Simulation summary

Formula, Space group, System, Functional, Remark, Theoretical band gap Eg [eV], experiment
rock-salt CaSe, Fm-3m, -, HSEsol, -, 2.86, "band gap 3.85 eV (NaCl structure, 2 K, indirect, X-Gamma)"
HgMg3S2Se2, P3m1, -, HSE06@PBE, -, 2.10, -
InGaTe2 (11-20), R-3m, 4.2 Å thick film, RPBE, -, 0.51, -
ZrTi3S6O2, Amm2, -, DFT (PBE), -, 0.16, -
WCu5 (10-10), P6_322, 7.7 Å thick film, DFT (PBEsol), -, 0.00, -
PbMgSe2, R-3m, -, HSE06@PBE, -, 1.17, -
orthorhombic Ag2SO4, -, -, HSE06@PBE, -, 2.85, "optical gap 3.86 eV (at room temperature, by diffuse reflectance, on a polycrystalline sample)"
cubic Ag2O, -, -, PBEsol0, -, 1.81, band gap 1.2 eV
Fe2GaAs (100), P2_1, 13.6 Å thick film, DFT (LDA), doubtful, 0.00, -
orthorhombic ZnGeN2, Pna21, "(010) surface, 9.7 Å film", HSE06@PBE, -, 2.81, "bulk ZnGeN2 (orthorhombic, Pna21): band gap 3.3 eV (direct)"
MnNbO4, I-4m2, "(100) surface, 3.9 Å film", DFT (PBE), -, 1.09, -
InGa2AlSb3As, Cm, -, HSEsol, "doubtful: the step to a band edge, which was taken from another method's bands, may not hold here", 0.00, -
Al6As3Sb2P, Cm, -, DFT (PBE), -, 1.13, -
Zr4CAs4, I4/mmm, "(100) surface, 7.0 Å film", DFT (PBE), -, 0.00, -
SnBi, -, "(001) slab, approximately 10 Å thick, with Ga on the outermost Sn sites", DFT (LDA), -, 0.00, -
WV2MoO10, P-4, -, hybrid DFT (HSE06), -, 2.10, -
rutile-type ZnF2 (110), -, 6.8 Å thick film, PBE+D3(BJ), -, 3.44, bulk ZnF2 (P42/mnm): band gap 7.0 eV
tetragonal YOCl, -, -, PBE0@PBE, -, 7.46, -
Cr, Im-3m, -, DFT (PBEsol), doubtful, 0.00, "band gap 0 eV (a metal, no gap)"
ZrTiN2 (10-10), R-3m, 3.6 Å thick film, DFT (PBEsol), -, 0.00, -
W2Mo, C2/m, -, DFT (r2SCAN), -, 0.00, -
KLi4TaO5, P-1, -, MS2, -, 4.85, -
CdTeMoO6, P-42_1m, "ultrathin sheet, layer count 2", HSE06@PBE, -, 4.50, "bulk CdTeMoO6 (tetragonal, P-421m): band gap 3.59 eV"
SnGe2Se3, Cm, -, HSEsol, -, 0.41, -
SnPt3S2Se6, -, ultrathin sheet, HSE03, -, 1.65, -
HfGeTe4, Cmc2_1, -, HSE06@PBE, -, 0.62, "optical gap 0.6 eV (assuming an indirect gap, at room temperature, from a Tauc plot of absorption)"
BaSrCu4O4, I-4m2, -, DFT (r2SCAN), -, 1.97, -
AlSb, F-43m, -, DFT (r2SCAN), -, 1.49, band gap 1.62 eV (zincblende)
AlIn5N6, P31m, -, HSE06+D3(BJ), -, 1.30, -
Ti2SiGe (110), P2/m, 6.8 Å thick film, DFT (r2SCAN), -, 0.00, -
Sc2InGaO6, R3, -, hybrid DFT (HSE06), -, 4.93, -
GeSb2Se2Te2, R3m, "ultrathin sheet, layer count 2", DFT (LDA), -, 0.00, -